| Crystal | Symmetry | Case | Functional | Remark | Result | expt. |
|---|---|---|---|---|---|---|
| rhombohedral ordered LaGa0.5Al0.5O3 | R-3, No. 148 | - | DFT (r2SCAN) | - | ρ_calc 6.89 g cm⁻³; formation energy with respect to competing phases 4 meV/atom; cohesive energy 6.42 eV/atom | - |
| (100) cubic CdO surface | Fm-3m, No. 225 | - | DFT (PBE) | - | work function 4.84 eV | - |
| CsTa3Se6 | P31m | - | DFT (PBE) | - | formation energy -0.88 eV/atom | - |
| trigonal Cu2HfI6 | P-3, No. 147 | - | rev-vdW-DF2 | - | formation energy -0.51 eV/atom | - |
| tetragonal KYTiO4 | P-42_1m, No. 113 | - | r2SCAN+rVV10 | - | mean atomic volume 13.3 Å³ per atom | - |
| tetragonal Sc3Mg2Hf2Al13 | P4/mmm, No. 123 | - | DFT (r2SCAN) | - | mean atomic volume 17.5 Å³ per atom | - |
| K3Ir4Sn4 | I-43m | - | r2SCAN+rVV10 | - | net magnetization 0.00 μB per atom | - |
| Mg2Ni3Si Laves phase | - | - | DFT (r2SCAN) | - | formation energy -0.44 eV/atom | - |
| Si: silicon with 2 B and 1 F added, and 1 Si removed, in charge state −1, structure a1487e | - | - | Our DFT code (PBEsol) | - | ΔE vs. initial structure -1.48 eV | - |
| monoclinic ordered ZnHf0.5Ti0.5N2 | Pm, No. 6 | - | HSE06+D3 | - | net magnetization 0.00 μB per atom | - |
| (0001) trigonal Te5O12F6 surface | P-3, No. 147 | - | r2SCAN+rVV10 | - | depth of the valence band maximum below the vacuum level in semilocal DFT 9.85 eV; EA (semi-local DFT) 7.47 eV | - |
| hexagonal BaPt | P6_3/mmc, No. 194 | - | DFT (PBE) | - | mean atomic volume 31.0 Å³ per atom | volume 30.01 Å³/atom (293 K, diffraction) |
| monoclinic PbGeO3 | P2_1/c, No. 14 | - | r2SCAN+rVV10 | - | mean atomic volume 15.9 Å³ per atom | PbGeO3 (R-3): volume 17.08 Å³/atom (293 K, diffraction) |
| hexagonal SmPdZn | P-62m, No. 189 | - | DFT (r2SCAN) | - | formation energy -0.74 eV/atom | - |
| tetragonal RhAgZn2 | P4/mmm, No. 123 | - | DFT (r2SCAN) | - | net magnetization 0.00 μB per atom | - |
| trigonal YPt2Sn2 | P-3m1, No. 164 | - | DFT (r2SCAN) | - | mean atomic volume 22.7 Å³ per atom | - |
| tetragonal CuGa | P4/mmm, No. 123 | - | DFT (r2SCAN) | - | mean atomic volume 13.4 Å³ per atom | - |
| orthorhombic ThNF | Pnma, No. 62 | - | DFT (r2SCAN) | - | net magnetization 0.00 μB per atom | - |
| orthorhombic CsLi2F3 | Cmc2_1, No. 36 | - | DFT (r2SCAN) | - | net magnetization 0.00 μB per atom | - |
| orthorhombic Bi2Se3 | - | H_i | the study of a defect (r2SCAN+rVV10, against HSE06's band edges) | - | defect formation enthalpy at mid-gap E_F under the growth conditions most favourable to the defect 0.94 eV | - |
| GeO2, doped with 10^18.3 cm⁻³ Ga, grown at 700 °C with anion share 0.9 and 10^−0.5 bar of hydrogen | - | - | VASP (PBEsol) | hydrogen from H2 or its compound with the anion, whichever gives it the lower chemical potential | acceptor energy level 0.112 eV | - |
| orthorhombic PdGe | - | - | r2SCAN+rVV10 | - | calculated bandgap energy 0.00 eV | - |
| hexagonal NaTaTe2 | P6_3/mmc, No. 194 | - | DFT (r2SCAN) | - | formation energy -0.63 eV/atom | - |
| TaMoO2(PO4)2 | P4/n | - | DFT (r2SCAN) | - | mean atomic volume 11.7 Å³ per atom | - |